formula & symmetry & system & experiment & theory & remark & ω$_{max}$(Γ) [cm^-1] \\
\hline
AlS & P63/mmc & - & - & LDA & without LO-TO splitting & 500 \\
cesium telluride (Cs$_{2}$Te$_{5}$) & C2/m & - & - & PET-OMat-S (machine-learned potential) & without LO-TO splitting & 169 \\
KBaTa2O6 & Fm-3m & - & - & HSE06 & without LO-TO splitting & 822 \\
Sc6Lu2InS3 & C2/m & - & - & MACE-MPA-0 (machine-learned potential) & without LO-TO splitting & 344 \\
rubidium tantalum niobium oxide (Rb$_{2}$TaNbO$_{6}$) & Imm2 & - & - & PBEsol & without LO-TO splitting & 863 \\
barium scandium copper telluride (BaScCuTe$_{3}$) & Cmcm & - & - & PET-MAD-S 1.6 (machine-learned potential) & without LO-TO splitting & 220 \\
SiO$_{2}$ & P2$_{1}$/c & -2.4% (001) biaxial strain & unstrained SiO2 (rutile (stishovite), P42/mnm): highest zone-centre phonon = 967 cm⁻¹ (Raman scattering) & PBEsol & without LO-TO splitting & 1189 \\
HgBa$_{3}$N$_{2}$O & P4/mmm & - & - & HSE06 & without LO-TO splitting & 586 \\
magnesium zinc sulfide (MgZn$_{3}$S$_{4}$) & P3m1 & - & - & PBEsol & without LO-TO splitting & 389 \\
AlGaB$_{2}$N$_{4}$ & R3m & - & - & PET-MAD-S 1.6 (machine-learned potential) & without LO-TO splitting & 1204 \\
C$_{4}$O$_{6}$ & P2$_{1}$/c & external pressure of 8 GPa & - & HSE06+D3(BJ) & without LO-TO splitting & 1966 \\
strontium magnesium nitride (Sr$_{3}$MgN) & Pm$\bar{3}$m & - & - & PET-MAD-S 1.6 (machine-learned potential) & without LO-TO splitting & 202 \\
rubidium palladium fluoride (Rb$_{2}$PdF$_{6}$) & P$\bar{3}$m1 & - & - & HSE06 & without LO-TO splitting & 592 \\
Sc-Co-Au compound Sc$_{3}$CoAu$_{2}$ & P4/mmm & lattice parameters set to Sc$_{3}$CoPd$_{2}$ values & - & SevenNet-0 (machine-learned potential) & without LO-TO splitting & 227 \\
CdAuCuGeTe$_{4}$ & I$\bar{4}$ & - & - & optB88-vdW & without LO-TO splitting & 190 \\
Heusler InCu$_{2}$Y & - & - & - & PBEsol & without LO-TO splitting & 192 \\
barium lanthanum bismuth oxide (Ba$_{2}$LaBiO$_{6}$) & R$\bar{3}$ & - & - & r2SCAN & without LO-TO splitting & 648 \\
platinum gallium germanide (PtGaGe) & F$\bar{4}$3m & - & - & PET-OMAD-S (machine-learned potential) & without LO-TO splitting & 166 \\
Ga6AsSb5 & P3m1 & - & - & PBEsol & without LO-TO splitting & 247 \\
SO$_{2}$ & P1 & external pressure of 2 GPa & SO2 (Aea2) at ambient pressure: highest zone-centre phonon = 1322 cm⁻¹ (infrared absorption) & LDA & without LO-TO splitting & 1191 \\
potassium lithium strontium phosphide (K$_{2}$Li$_{2}$SrP$_{2}$) & R$\bar{3}$m & - & - & PBEsol & without LO-TO splitting & 367 \\
LiThNS & R-3m & - & - & PBEsol & without LO-TO splitting & 563 \\
ZnCdSi$_{2}$As$_{4}$ & I$\bar{4}$ & - & - & PBE0 & without LO-TO splitting & 403 \\
GaAlS2 & Pnma & - & - & PBEsol & without LO-TO splitting & 502 \\
ScZrGa & I4mm & on the lattice of ScZrAl & - & PBEsol & without LO-TO splitting & 206 \\
CN & Pnnm & -0.5% (010) biaxial strain & unstrained CN (Pbca): highest zone-centre phonon = 2340 cm⁻¹ (20 K, Raman spectroscopy) & PBEsol & without LO-TO splitting & 1345 \\
Ni5Cu & P4/mmm & - & - & HSE06 & without LO-TO splitting & 290 \\
yttrium zirconium nitride (Y$_{2}$ZrN$_{3}$) & P$\bar{3}$m1 & external pressure of 16 GPa & - & HSE12s & without LO-TO splitting & 577 \\
sodium tantalum oxide (Na$_{7}$TaO$_{6}$) & R3 & - & - & MACE-MPA-0+D3(BJ) (machine-learned potential) & without LO-TO splitting & 673 \\
SiGe & Imm2 & -2.4% (001) biaxial strain, out-of-plane dimension fixed & Si0.5Ge0.5 (diamond-type random alloy, Fd-3m): highest zone-centre phonon = 490 cm⁻¹ (film, 300 K, Raman scattering) & PBEsol & without LO-TO splitting & 490 \\
rubidium niobium oxide (RbNbO$_{3}$) & R3m & - & - & r2SCAN & without LO-TO splitting & 609 \\
Cd-Cu compound Cd$_{5}$Cu & P$\bar{3}$m1 & - & - & HSE06 & without LO-TO splitting & 170 \\